[DFT-r2SCAN] open-framework Si (Si24) (space group Cmcm), -0.8% strain applied along the [010] axis: mean atomic volume = 21.6 Å^3/atom; vs experiment: unstrained Si (Fd-3m): volume = 20.02 Å³/atom (298 K, diffraction)
[PET-OMat-S (machine-learned potential)] RbAlGeBr6 (space group P312): Hill shear modulus = 5.28 GPa, VRH-averaged elastic modulus E = 14.03 GPa, elastic constant C11 = 26.55 GPa, elastic constant C12 = 16.24 GPa, elastic constant C13 = 7.15 GPa, elastic constant C33 = 16.43 GPa
[MS-B86bl] Ti2WC2Si (space group P-6m2): formation enthalpy = -0.59 eV per atom
[DFT-HSE06] ZrW3Ge2 (space group I4mm): electronic DOS in a window of about ±0.2 eV centered on the Fermi energy = 0.264 states/eV per atom
[DFT-PBEsol] Cd8S6SeTe (space group R3m), +1% uniaxial strain along [0001]: mean atomic volume = 26.3 Å^3/atom
[HISS] Ti2Mo (space group Fmmm): calculated band gap = 0.00 eV
[DFT-r2SCAN] Mo2Co (space group I4/mcm), lattice fixed to that of Ta2Co: electronic DOS in a window of about ±0.2 eV centered on the Fermi energy = 1.128 states/eV per atom, directionally averaged bare plasma frequency = 3.675 eV, ωp (basal plane) = 3.465 eV, c-axis unscreened plasma energy = 4.064 eV, ⟨ρλ⟩ (orientational average) = 9.682 10⁻¹⁶ Ω m², basal-plane resistivity scaling figure of merit (ρ0λ) = 10.81 10⁻¹⁶ Ω m²
[r2SCAN-L] Hf3NbC4 (space group Pmmm): electronic DOS in a window of about ±0.2 eV centered on the Fermi energy = 0.217 states/eV per atom